We ran mBJ on TiCaSrO4 (space group Cmcm) (remark: doubtful) and found that its electron effective mass m* is 0.81 m₀. When wurtzstannite ZnCu2GeS4 (uniaxially strained by +1.6% along [010], zero transverse strain) is calculated with DFT (r2SCAN), the electron effective mass m* is 0.18 m₀. We ran hybrid DFT (HSE06) on Cu4CaSrO4 (space group I-4m2) (+6.75% shear, axes [100] and [001]) (remark: doubtful: the cells may differ in a second way, such as a distortion that only some of them made, so their differences needn't come from the stated change) and found that its electron effective mass m* is 0.36 m₀. We ran DFT (r2SCAN) on InKCs2Cl4 (space group Cm) and found that its electron effective mass m* is 1.04 m₀. Measurements on Bi2S3 (Pnma) find an electron mass of 0.76 m_e (polycrystal, 3.4e+19 carriers per cm³, 295 K). We ran r2SCAN+D3(BJ) on bismuthinite (Bi2S3) (space group Pnma) (uniaxially strained by -3% along [001], zero transverse strain) and found that its electron effective mass m* is 0.59 m₀. We ran DFT (PBEsol) on Hf2N2O (space group C2/m) ((001) biaxial strain, ε = +2%) and found that its electron effective mass m* is 1.02 m₀. We ran HSE06+D3(BJ) on C7Br9N (space group Fdd2) (remark: doubtful) and found that its electron effective mass m* is 3.17 m₀. We ran DFT (PBEsol) on Ga2K2IBr5 (space group P1) (remark: doubtful) and found that its electron effective mass m* is 0.40 m₀. When Cs2BaPb2Te4 (space group C2/m) (+1.2% shear strain between [001] and [010]) is calculated with DFT (PBEsol), the electron effective mass m* is 0.25 m₀. We ran hybrid DFT (HSE06) on GaAuS2 (space group I-42d) and found that its electron effective mass m* is 0.13 m₀. We ran HSE06+D3 on tetragonal CHN and found that its electron effective mass m* is 0.99 m₀. When VSc2PO8 (space group I-4m2) (at 3 gigapascals) is calculated with LAK, the electron effective mass m* is 1.69 m₀. We ran DFT (r2SCAN) on In2Al3N5 (space group Immm) (remark: doubtful) and found that its electron effective mass m* is 0.23 m₀. When C8H16N2O8S2 (space group P-1) is calculated with r2SCAN+D3(BJ) (remark: doubtful), the electron effective mass m* is 3.97 m₀. When Tl3TeO3F3 (space group R3) is calculated with DFT (PBEsol), the electron effective mass m* is 0.69 m₀. In the lab, MoSe2 (P63/mmc) shows an electron mass of 0.8 m_e (monolayer). We ran HSE06+D3 on 3R-MoSe2 ([0001] axis strained uniaxially by +1%) and found that its electron effective mass m* is 0.54 m₀.